| formula | space group | observed | theory | result |
|---|---|---|---|---|
| Sr2Sc2Bi2S | I4/mmm | - | PET-MAD-S 1.6 (machine-learned potential) | elastic constant C44 20.51 GPa; Poisson's ratio (Hill average) 0.249; longitudinal speed of sound in a polycrystal 3.666 km/s; transverse speed of sound in a polycrystal 2.119 km/s; elastic Debye temperature 226.7 K |
| YPt2Al | R-3m | - | SevenNet-l3i5 (machine-learned potential) | elastic constant C44 37.38 GPa; Poisson's ratio (Hill average) 0.371; longitudinal speed of sound in a polycrystal 3.799 km/s; transverse speed of sound in a polycrystal 1.722 km/s; elastic Debye temperature 215.3 K |
| GaHg2LiTe4 | I-42m | - | DFT (PBEsol) | elastic constant C44 18.89 GPa; Poisson's ratio (Hill average) 0.333; longitudinal speed of sound in a polycrystal 2.854 km/s; transverse speed of sound in a polycrystal 1.430 km/s; elastic Debye temperature 150.5 K |
| La4PS3 | I4/mmm | - | SevenNet-l3i5 (machine-learned potential) | elastic constant C44 19.76 GPa; highest zone-centre vibration of the computed cell 262.4 cm⁻¹; Poisson's ratio (Hill average) 0.313; longitudinal speed of sound in a polycrystal 4.765 km/s; transverse speed of sound in a polycrystal 2.488 km/s; elastic Debye temperature 279.6 K |
| AlMg2NaSe4 | I-42m | - | PET-MAD-S 1.6 (machine-learned potential) | elastic constant C44 24.25 GPa; Poisson's ratio (Hill average) 0.341; longitudinal speed of sound in a polycrystal 4.371 km/s; transverse speed of sound in a polycrystal 2.147 km/s; elastic Debye temperature 241.0 K |
| Ga3V5 | I-4m2 | - | PET-OMAD-S (machine-learned potential) | elastic constant C44 67.85 GPa; Poisson's ratio (Hill average) 0.398 |
| NaLi3Au4Br8 | R-3m | - | PET-OMat-S (machine-learned potential) | elastic constant C44 2.64 GPa; highest zone-centre vibration of the computed cell 245.0 cm⁻¹; energy of mixing from LiAuBr2 and NaAuBr2 in the R-3m structure 5.613 meV/atom; Poisson's ratio (Hill average) 0.356; longitudinal speed of sound in a polycrystal 2.072 km/s; transverse speed of sound in a polycrystal 0.980 km/s |
| Fe5Ge | P-3m1 | - | SevenNet-0 (machine-learned potential) | elastic constant C44 41.65 GPa; Poisson's ratio (Hill average) 0.358; longitudinal speed of sound in a polycrystal 4.741 km/s; transverse speed of sound in a polycrystal 2.231 km/s; elastic Debye temperature 328.1 K |
| HgCd4S2Se3 | R3m | - | DFT (PBEsol) | elastic constant C44 13.66 GPa; Poisson's ratio (Hill average) 0.371; longitudinal speed of sound in a polycrystal 3.609 km/s; transverse speed of sound in a polycrystal 1.634 km/s; elastic Debye temperature 182.9 K |
| PtNa2C6N6 | P-31m | - | DFT (PBEsol) | elastic constant C44 16.47 GPa; Poisson's ratio (Hill average) 0.304; longitudinal speed of sound in a polycrystal 3.536 km/s; transverse speed of sound in a polycrystal 1.878 km/s; elastic Debye temperature 242.6 K |
| SnAg4La5 | P4/mmm | - | PET-OMat-S (machine-learned potential) | elastic constant C44 19.58 GPa; Poisson's ratio (Hill average) 0.334; longitudinal speed of sound in a polycrystal 3.173 km/s; transverse speed of sound in a polycrystal 1.582 km/s; elastic Debye temperature 172.7 K |
| half-Heusler SnPtMn | F-43m | ordered moment = 3.52 μB (cubic half-Heusler, for Mn, 2 K, powder neutron diffraction) | DFT (PBEsol) | elastic constant C44 34.24 GPa; largest spin moment on one atom 3.712 μB; Poisson's ratio (Hill average) 0.385; longitudinal speed of sound in a polycrystal 3.854 km/s; transverse speed of sound in a polycrystal 1.667 km/s; elastic Debye temperature 209.6 K |
| CaSrSe4 | P4/nbm | - | DFT (r2SCAN) | elastic constant C44 26.05 GPa; Poisson's ratio (Hill average) 0.249; longitudinal speed of sound in a polycrystal 4.291 km/s; transverse speed of sound in a polycrystal 2.481 km/s; elastic Debye temperature 276.0 K |
| CrGa2ScO6 | R3 | - | DFT (r2SCAN) | elastic constant C44 89.57 GPa; largest spin moment on one atom 2.579 μB; Poisson's ratio (Hill average) 0.309; longitudinal speed of sound in a polycrystal 7.878 km/s; transverse speed of sound in a polycrystal 4.140 km/s; elastic Debye temperature 635.7 K |
| AuPt2Fe | P4/mmm | - | PET-OMat-S (machine-learned potential) | elastic constant C44 57.58 GPa; Poisson's ratio (Hill average) 0.358; longitudinal speed of sound in a polycrystal 3.683 km/s; transverse speed of sound in a polycrystal 1.730 km/s; elastic Debye temperature 233.2 K |
| In4CdAs4Se | R3m | - | PET-OMAD-S (machine-learned potential) | elastic constant C44 20.15 GPa; Poisson's ratio (Hill average) 0.307; longitudinal speed of sound in a polycrystal 3.894 km/s; transverse speed of sound in a polycrystal 2.055 km/s; elastic Debye temperature 224.5 K |
| AuPdZr4 | P4/mmm | - | PET-OMat-S (machine-learned potential) | elastic constant C44 61.49 GPa; Poisson's ratio (Hill average) 0.344; longitudinal speed of sound in a polycrystal 4.338 km/s; transverse speed of sound in a polycrystal 2.118 km/s; elastic Debye temperature 257.7 K |
| Pd7W | I4/mmm | - | EAM (force field) | elastic constant C44 66.93 GPa; Poisson's ratio (Hill average) 0.397 |
| CdIn2SiAs4 | I-42m | - | vdW-DF-cx | elastic constant C44 35.88 GPa; Poisson's ratio (Hill average) 0.298; longitudinal speed of sound in a polycrystal 4.184 km/s; transverse speed of sound in a polycrystal 2.245 km/s; elastic Debye temperature 249.7 K |
| HfRu6Zn | P-6m2 | - | MACE-MPA-0 (machine-learned potential) | elastic constant C44 57.53 GPa; highest zone-centre vibration of the computed cell 201.2 cm⁻¹; Poisson's ratio (Hill average) 0.367; longitudinal speed of sound in a polycrystal 4.828 km/s; transverse speed of sound in a polycrystal 2.213 km/s; elastic Debye temperature 301.8 K |
| Ti3Pd2 | P4/mmm | - | MACE-MPA-0 (machine-learned potential) | elastic constant C44 66.74 GPa; Poisson's ratio (Hill average) 0.388; longitudinal speed of sound in a polycrystal 5.156 km/s; transverse speed of sound in a polycrystal 2.209 km/s; elastic Debye temperature 295.2 K |
| Cu2STe | I-42d | - | PET-OMAD-S (machine-learned potential) | elastic constant C44 8.03 GPa; Poisson's ratio (Hill average) 0.461 |
| Ag3Co5Ti2 | P3m1 | - | PET-OMat-S (machine-learned potential) | elastic constant C44 35.04 GPa; Poisson's ratio (Hill average) 0.368 |
| Cs2AgCoI6 | P-3m1 | - | SevenNet-l3i5+D3(BJ) (machine-learned potential) | elastic constant C44 0.99 GPa; highest zone-centre vibration of the computed cell 146.3 cm⁻¹; Poisson's ratio (Hill average) 0.381 |